WC gives a sheet of Bi2Te2Se (+1% biaxial strain in its plane) (remark: doubtful) an IP of 6.21 eV.

PBE+D3(BJ) gives ordered PtSe<sub>1.25</sub>Te<sub>0.75</sub> (P3m1) a lattice parameter along the a axis of 3.886 angstrom, a c-axis lattice parameter of 19.57 angstrom, a ρ<sub>calc</sub> of 10.11 g/cm³, an average nearest-neighbor distance of 2.594 angstrom, a d<sub>min</sub>(Te–first shell) of 2.638 angstrom and a maximum distance from Te to its first-shell neighbors of 2.672 angstrom.

PBEsol gives L12 ScPt<sub>3</sub> (Pm-3m) an elastic stiffness c44 of 134.1 GPa, a Poisson's ratio from the Hill-averaged bulk and shear moduli of 0.294, a longitudinal wave speed c<sub>L</sub> in a polycrystal of 4.692 km/s, a transverse acoustic velocity v<sub>T</sub> in polycrystalline form of 2.535 km/s and a θ<sub>D</sub> from the mean sound velocity of 338.3 K.

r2SCAN gives Pb<sub>7</sub>SSe<sub>3</sub>Te<sub>3</sub> (Cm) a CBM effective mass of 0.20 m₀.

r2SCAN+rVV10 gives Hf<sub>3</sub>Zr<sub>4</sub>Si (Pmm2) (remark: doubtful: it includes the strain energy of another functional's geometry) a heat of formation of -0.09 eV/atom.

SCAN gives SrMg2As2 (P-3m1) a calculated minimum direct band gap of 2.186 eV.

PET-MAD-S 1.6 (machine-learned potential) gives ZrNb<sub>4</sub>N<sub>5</sub> (Immm) (remark: without LO-TO splitting) a highest phonon wavenumber at q = 0 (without LO–TO splitting) of 564 1/cm.

PBEsol gives CdZn<sub>3</sub>S<sub>3</sub>Te (P3m1) a modulus of rigidity (Hill average) of 25.23 GPa, an isotropic Young's modulus in the Voigt–Reuss–Hill (VRH) scheme of 66.85 GPa, an elastic stiffness c11 of 97.25 GPa, an elastic stiffness c12 of 47.44 GPa and an elastic stiffness c13 of 40.39 GPa.

PBEsol gives RuCo<sub>2</sub>PdSi<sub>8</sub> (P2/m) a volume of 13.8 Å^3/atom.

PBE+U predicts that CoGa<sub>3</sub>O<sub>6</sub> (R3) has a heat of formation of -1.97 eV/atom.

RPBE predicts that RhNiAl<sub>2</sub> (P4/mmm) (biaxially strained by -1.2% in the (001) plane) has an average DOS within approximately ±0.2 eV of the Fermi level of 0.427 states/eV per atom, an avg. Fermi velocity v<sub>F</sub> of 4.773 10⁵ m/s, a strain energy of 1.573 meV/atom and an average in-plane normal stress (+ tensile, − compressive) of -1.831 GPa.

r2SCAN predicts that PbZrO<sub>3</sub> (Amm2) has a CBM effective mass of 0.35 m₀.

r2SCAN+rVV10 gives GeBiSbTe4 (R-3m) a m<sub>h</sub>* (harmonic average over directions) of 0.082 m₀.

HSE06 gives Sr<sub>2</sub>RuNbO<sub>6</sub> (I4/m) (biaxially strained by +0.75% in the (001) plane) a calculated band gap of 0.00 eV.

rigid-ion Morse (force field) gives Ba<sub>2</sub>TiSnO<sub>6</sub> (P4/mmm) a compression modulus of 158 GPa.

GW (G0W0 from PBE) gives ordered Al<sub>0.75</sub>Ga<sub>0.25</sub>N (Pm-3m) a calculated minimum direct band gap of 3.468 eV. Measurements on Al0.75Ga0.25N (alloy, wurtzite, P63mc) find a band gap of 5.25 eV (film, 300 K, deep-UV photoluminescence).